Compound; Symmetry; System; Method; Remark; Result; experiment
cubic spinel zinc gallate; -; at a pressure of 6 GPa; PET-MAD-S 1.6 (machine-learned potential); -; "lattice thermal conductivity at 300 K, averaged over x, y and z 25.85 W m-1 K-1; κl,avg (300 K, no isotope scattering) 26.38 W m-1 K-1"; ZnGa2O4 (Fd-3m) at ambient pressure: thermal conductivity 22.1 W/(m K) (single crystal, 295 K, laser flash diffusivity)
Rb4MgP2; No. 166; -; PET-MAD-S 1.6 (machine-learned potential); without LO-TO splitting; top zone-centre optical mode 457 cm^-1; -
LaY2Tl3Se6; C2/m; -; rVV10; -; calculated VBM–CBM gap 1.31 eV; -
GaB2N2P; I-4m2; at 6 GPa; PBEsol; -; volume per atom 9.3 A^3/atom; -
Zr6WPt; No. 139; under uniaxial strain of -2.4% in the [110] direction, other dimensions fixed; r2SCAN; -; "mean nearest-neighbour (NN) spacing 2.906 angstrom; shortest Zr–neighbor distance in the first coordination shell 2.859 angstrom; first-shell Zr bond distance (max.) 3.844 angstrom"; -
CdCoS2; No. 115; -; rVV10; "not the ground state; doubtful: the gap is so narrow that the bands may be crossed or inverted"; calculated VBM–CBM gap 0.09 eV; -
Ba4Mg2PdAuSn4; No. 44; -; PET-OMat-S (machine-learned potential); without LO-TO splitting; top zone-centre optical mode 258 cm^-1; -
Zr2Si3; Fdd2; -; r2SCAN; -; "ρ 5.380 g/cm³; mean nearest-neighbour (NN) spacing 2.586 angstrom; a 8.984 angstrom; unit-cell edge length b 13.38 angstrom; c-axis lattice parameter 5.478 angstrom; average of the 9 shortest interatomic distances from the Zr site 2.849 angstrom"; -
WC-type niobium nitride; No. 187; -; vdW-DF3-opt2; without LO-TO splitting; top zone-centre optical mode 540 cm^-1; -
Zr3Ti3Ge2As; No. 189; biaxially strained by +1% in the (0001) plane; r2SCAN; -; volume per atom 18.1 A^3/atom; -
CaMg2N2O8; No. 147; -; HSE06; without LO-TO splitting; top zone-centre optical mode 1178 cm^-1; -
Ti2GeAsTe2; No. 115; -; r2SCAN+D3(BJ); -; "a 3.646 angstrom; c-axis lattice parameter 9.546 angstrom; ρ 6.523 g/cm³; mean nearest-neighbour (NN) spacing 2.713 angstrom; average distance from Ge to its 8 nearest neighbors 2.629 angstrom"; -
Ti3Pt3GeSi2; Imm2; -; PBEsol; -; heat of formation -0.96 eV/atom; -
Pt3Pd3Ge2Si; No. 174; -; MS-PBEl; -; N(E) within ~0.2 eV of EF 0.191 states/eV per atom; -
Sb2S3 (antimony trisulfide); No. 11; -; HISS; -; volume per atom 25.9 A^3/atom; Sb2S3 (Pnma): volume 24.30 Å³/atom (diffraction)
SrPb2Bi; No. 123; -; vdW-DF3-opt1; -; N(E) within ~0.2 eV of EF 0.570 states/eV per atom; -
ordered In0.25Ga0.75P0.5Sb0.5; No. 115; biaxially strained by -2% in the (001) plane; r2SCAN; -; lowest optical-branch frequency at the BZ center (negative for an imaginary mode) 50.95 cm^-1; -
Ti4GaGeN2; No. 187; -; PBEsol; -; "elastic stiffness constant C33 308.1 GPa; elastic stiffness constant C44 132.7 GPa; VRH Poisson's ratio 0.252; aggregate compressional wave velocity VP 7.303 km s⁻¹; polycrystalline shear wave velocity 4.207 km s⁻¹; θD from elastic constants 598.3 K"; -
ordered MgS0.5Te0.5; No. 122; -; vdW-DF3-opt2; -; volume per atom 27.7 A^3/atom; -
SrMgZnAl; No. 216; at a pressure of 1.5 GPa; HISS+SOC; -; lowest optical-branch frequency at the BZ center (negative for an imaginary mode) 109.3 cm^-1; -
Hf2TiAg; No. 123; -; HSE06; -; calculated VBM–CBM gap 0.00 eV; -
Na2MgZrS4; No. 10; -; r2SCAN+D3(BJ); -; harmonic mean of the directional hole effective masses 0.703 mₑ; -
Sc2SeP; P63/mmc; -; WC; -; heat of formation -1.74 eV/atom; -
ordered GaP0.4As0.4Sb0.2; No. 119; -; r2SCAN; without LO-TO splitting; top zone-centre optical mode 358 cm^-1; -